DFT results

Compound  Space group  Case  observed  Method  Remark  Highest-frequency Γ mode without LO–TO splitting [1/cm]
Ni-Cu-Al compound Ni<sub>2</sub>CuAl<sub>3</sub>  #65  5 GPa  -  HSE06  without LO-TO splitting  356
Ta-Pd compound TaPd  #129  -  -  SevenNet-0 (machine-learned potential)  without LO-TO splitting  188
Ti<sub>4</sub>GeC<sub>2</sub>Sb  #187  -  -  PBEsol  without LO-TO splitting  626
Ca-Pt-Pd compound Ca<sub>4</sub>PtPd  #12  -  -  r2SCAN  without LO-TO splitting  196
ordered GaAs<sub>0.25</sub>Sb<sub>0.75</sub>  #160  -  -  MACE-MPA-0 (machine-learned potential)  without LO-TO splitting  227
ordered Ga<sub>0.75</sub>Al<sub>0.25</sub>As  #38  -  -  PBEsol  without LO-TO splitting  362
ZnMgRbBO<sub>3</sub>Br<sub>2</sub>  #146  fixed KMgZnBO<sub>3</sub>Br<sub>2</sub> cell  -  PBEsol  without LO-TO splitting  1263
sodium hydride (NaH)  #194  -  NaH (Fm-3m): highest zone-centre phonon 500.3 cm⁻¹ (powder, zone-centre TO phonon)  r2SCAN  without LO-TO splitting  1008
lithium lutetium niobium oxide (LiLu<sub>2</sub>NbO<sub>6</sub>)  #146  -  -  HSE06  without LO-TO splitting  746
Mg4SSe2Te  P-4m2  -  -  PBEsol  without LO-TO splitting  334
GeTiO<sub>4</sub>  #13  -  -  PET-OMAD-S (machine-learned potential)  without LO-TO splitting  777
gallium aluminum arsenide (GaAl<sub>2</sub>As<sub>3</sub>)  #156  +1% (10-10) biaxial strain  -  PBEsol  without LO-TO splitting  362